Simulation summary

According to r2SCAN meta-GGA, Ag1 Cu8 (P-31m) (-0.5% [1-100] uniaxial strain) has a strain energy of 0.234 meV per atom and a uniaxial normal stress (compression negative) of -0.916 GPa.
According to PBEsol+D3, Cu6GaSb (Pmm2) (+4.5% shear strain between [001] and [100]) has a computed E_g of 0.0 eV.
According to r2SCAN meta-GGA, Ag1 Ca4 Pt1 (C2/c) ((001) biaxial strain, ε = +0.8%) has a unit-cell parameter a of 9.503 angstrom, a b lattice parameter of 13.77 angstrom, a unit-cell edge length c of 6.708 angstrom, a ρ of 4.226 g/cm³, a nearest-neighbor distance averaged over all atoms of 2.999 angstrom and a shortest Pt–neighbor distance in the first coordination shell of 2.939 angstrom.
At the PET-MAD-S 1.6 (machine-learned potential) level, A15 V3Au (Pm-3n) (+0.75% biaxial strain in the (111) plane) shows a volume of 14 Å³ per atom. Measurements on unstrained V3Au (Pm-3m) find a volume of 15.57 Å³/atom (diffraction).
At the PBE0 level, Al1 Fe1 Ga1 (I4mm) (P = 4 GPa) shows a computed minimum direct energy gap of 2.161 eV.
According to GFN1-xTB (tight binding), B7 N1 P6 (I-4m2) has a bulk modulus B of 176 GPa.
At the MACE-MPA-0 (machine-learned potential) level, Ag3 Sn1 (Imm2) shows a ΔE_f of 0.0 eV atom⁻¹. As measured, Ag3 Sn1 (Pmmn) has a formation enthalpy of -18.8 kJ/mol (extrapolated from measurements at 327 to 427 K, at 298 K, by electromotive force measurements).
At the r2SCAN meta-GGA level, Al5 N3 P1 Sb1 (R3m) (at the lattice parameters of Al5N3PAs) shows a computed E_g of 0.0 eV.
According to vdW-DF-cx, WNb (R-3m) has a volume of 17 Å³ per atom.
According to DFT (PBEsol), Ca2 Cr2 O5 (P4/mmm) (remark: not the ground state) has a volume of 11 Å³ per atom.
At the DFT-LDA level, Ga2 Ge1 Pb1 Y3 (Cm) shows a density of states N(E) averaged over approximately E_F ± 0.2 eV of 0.614 states/eV per atom.
At the BLYP level, Cr1 Cu2 (I4/mmm) (remark: doubtful: it includes the strain energy of another functional's geometry) shows a ΔE_f of 0.3 eV atom⁻¹.